DFT results

[AM05] rock-salt ZrN: bulk modulus = 270 GPa; vs experiment: bulk modulus = 216 GPa (single crystal, from measured single-crystal elastic constants)
[PBEsol] ordered WGe0.5Si0.5O4 (space group Cmmm): average volume per atom = 9.9 A^3/atom
[SevenNet-l3i5 (machine-learned potential)] Cu2CdSnO4 (space group P-3m1), at 5 GPa: average volume per atom = 14.4 A^3/atom
[HSE06@PBE] BiInSe3, sheet, -0.8% biaxial strain in its plane: computed Eg (direct) = 2.039 eV
[PET-OMat-S (machine-learned potential)] ScTaO4 (space group P-4m2): average volume per atom = 10.8 A^3/atom
[PET-MAD-S 1.6+D3(BJ) (machine-learned potential)] β-Mg3As2 (space group P-3m1), +1% biaxial strain in the (10-10) plane: average volume per atom = 20.9 A^3/atom; vs experiment: unstrained Mg3As2 (Pn-3m): volume = 22.70 Å³/atom (diffraction)
[PET-OMat-S+D3(BJ) (machine-learned potential)] ordered Na0.5Li2.5As (space group P3m1): bulk modulus = 37 GPa
[PBE] Y5Si3C (space group P6_3/mcm): cell length a = 8.463 Å, length of lattice vector c = 6.414 Å, mass per unit volume = 4.514 g cm⁻³, average nearest-neighbour interatomic distance = 2.774 Å, shortest Si–neighbor distance in the first coordination shell = 3.005 Å, maximum first-shell bond length around silicon = 3.110 Å